First-principles data

monoclinic Ti5VC6 in C2/m / PET-OMat-S (machine-learned potential) / lowest q = 0 optical phonon frequency ν_opt (minus sign if imaginary): 223.1 cm⁻¹
monoclinic Ga3AlO6 in Cm / GGA-PBE / length of lattice vector a: 12.38 Å / unit cell dimension b: 3.056 Å / c lattice constant: 5.826 Å
trigonal HgZnS2 (11-20) surface in P3m1, 8.0 Å thick / PET-OMat-S (machine-learned potential) / surface formation energy: 0.17 J/m^2
orthorhombic MgInAlO4 in Imma, neutral In vacancy (V_In), 28-atom supercell, elemental reference states / SevenNet-l3i5 (machine-learned potential) / formation enthalpy: 7.47 eV
cubic Tc in Fm-3m / GGA-PBE / cell volume per atom: 14.5 Å³ per atom; vs measured: Tc (P63/mmc): volume 14.30 Å³/atom (diffraction)
Hf2Zr2Se5S3, free-standing 2D crystal / HSE / CBM depth below vacuum: 4.93 eV
beta1-NiZn in P4/mmm / GGA-PBEsol / average DOS within approximately ±0.2 eV of the Fermi level: 0.297 states/eV per atom / Fermi velocity averaged over the Fermi surface: 7.238 10⁵ m/s
orthorhombic PtSi (001) surface in Pnma, 14.9 Å thick / RPBE / workfunction: 4.65 eV; vs measured: PtSi (Pnma): work function 5.4 eV (approximate mid-value of reported values)
monoclinic Hf2ZrTiS2Se6 in Cm / LDA (remark: doubtful: it includes the strain energy of another functional's geometry) / HfZrSSe3–HfTiSSe3 mixing energy (C2/m endmembers as reference): 3.842 meV per atom
tetragonal Zr4CuHg (101) surface in P4/mmm, 9.3 Å thick / vdW-DF-cx / workfunction: 2.74 eV
tetragonal Bi2O2Se (101) surface in I4/mmm, 11.1 Å thick / LDA (remark: doubtful: it includes the strain energy of another functional's geometry) / surface formation energy: 0.63 J/m^2
hexagonal close-packed Al (0001) surface, 9.4 Å thick / WC / surface formation energy: 0.91 J/m^2; vs measured: Al (Fm-3m): mean surface energy 0.98 J/m² (solid-vapor surface)
trigonal InAl2P2As in P3m1, Se-for-P substitution (Se_P) (next to 3 Al and 1 In), 12.5% Se doping / LDA (remark: doubtful) / total magnetic moment per cell: 0.001 μ_B / max. atomic spin moment ms: 0.000 μ_B
monoclinic Zn3Ta2O8 in C2/c, neutral Ta on the Zn site (Ta_Zn) (site 1 of 2), 26-site supercell / GGA-PBE (remark: doubtful: the moment doesn't fit the electron count, so bands are partly filled on this k-mesh) / total magnetic moment per cell: 0.610 μ_B / max. atomic spin moment ms: 0.238 μ_B
orthorhombic TaNbW2S8 in Pmm2 / PBE+D3(BJ) / average DOS within approximately ±0.4 eV of the Fermi level: 0.415 states/eV per atom
trigonal Pt2S2SeTe in P3m1 / GGA-PBE / computed energy gap: 0.00 eV